Calculated properties

| Crystal | Symmetry | System | measured | Functional | Remark | Result |
|---|---|---|---|---|---|---|
| CaRuB | P4/nmm | neutral Ru monovacancy (VRu), pure-element reservoirs, 24-atom supercell | - | rSCAN | doubtful: it includes the strain energy of another functional's geometry | ΔE$_{f}$ 2.79 eV |
| Pd$_{3}$Se(110) | Cmcm | thickness t = 13.6 Å | - | BLYP | - | WF 4.46 eV |
| BiTaO4 | P-1 | Y substituting for Ta (site 1 of 2), 1 in 4 | undoped BiTaO4 (P-1): band gap 3.06 eV (powder, UV-vis diffuse reflectance) | r2SCAN+D3(BJ)-ATM | - | theoretical largest energy gap near the Fermi level 2.415 eV; theoretical energy gap between occupied and unoccupied states 0.959 eV |
| Cd$_{4}$ZnHgS$_{4}$Se$_{2}$ | Cm | - | - | LDA | - | theoretical band-gap energy 0.85 eV |
| In2AlN3 | P3m1 | neutral In vacancy (site 3 of 4), 36-atom cell, from the pure elements | - | SevenNet-l3i5 (machine-learned potential) | - | ΔE$_{f}$ 6.16 eV |
| Fe$_{3}$Co$_{4}$ | R$\bar{3}$m | neutral Fe monovacancy (VFe) (next to 8 Co), supercell size: 28 atoms | - | HSE06 | - | electronic density of states near the Fermi level (within about 0.4 eV) 0.279 states/eV per atom; spin polarization near the Fermi level -33.12 %; cell spin magnetic moment 62.08 Bohr magnetons; largest atomic spin magnetic moment 3.197 Bohr magnetons |
| RhCuAl$_{2}$ | Fm$\bar{3}$m | Al-site Si (SiAl), site fraction 1/16 | - | MACE-MPA-0 (machine-learned potential) | - | energy of substitution 0.76 eV |
| AgMnSe2 | P-3m1 | (11-20) surface, 7.5 Å film | - | HSE06 | - | electronic density of states near the Fermi level (within about 0.2 eV) 0.269 states/eV per atom; spin polarization near the Fermi level 99.99 %; largest atomic spin magnetic moment 4.339 Bohr magnetons |
| Bi$_{2}$Sb$_{2}$S$_{2}$Te$_{3}$Se | Cm | - | - | rev-vdW-DF2 | - | theoretical band-gap energy 0.51 eV |
| TiRh$_{2}$Sn | I4/mmm | neutral Sn monovacancy (VSn), pure-element reservoirs, 32-atom supercell | - | PET-MAD-S 1.6 (machine-learned potential) | - | ΔE$_{f}$ 2.21 eV |
| BaZnAlSi$_{2}$(100) | I$\bar{4}$m2 | thickness t = 4.4 Å | - | LDA | - | electronic density of states near the Fermi level (within about 0.2 eV) 0.714 states/eV per atom |
| Nb$_{4}$AsP$_{3}$ | Pmm2 | neutral Nb monovacancy (VNb) (site 6 of 6), pure-element reservoirs, 32-atom supercell | - | HSE06 | doubtful: it includes the strain energy of another functional's geometry | ΔE$_{f}$ 5.14 eV |
| TaRu6Ga5 | Cmmm | - | - | r2SCAN | - | mean atomic volume 13.9 Å³/atom |
| Zn7Al | P-6m2 | - | - | mBEEF | - | electronic density of states near the Fermi level (within about 0.4 eV) 0.205 states/eV per atom |
| niobium oxide arsenate (NbAsO$_{5}$) | P4/n | (100) facet, thickness t = 6.6 Å | - | HSE06 | - | mean NN distance 1.701 angstrom; film thickness measured between the outermost atomic centers 6.635 angstrom; smallest interatomic separation 1.596 angstrom |
| Pt$_{2}$Ag | P3 | neutral Ag monovacancy (VAg) (next to 5 Ag and 7 Pt), supercell size: 36 atoms | - | HISS | - | electronic density of states near the Fermi level (within about 0.4 eV) 0.504 states/eV per atom |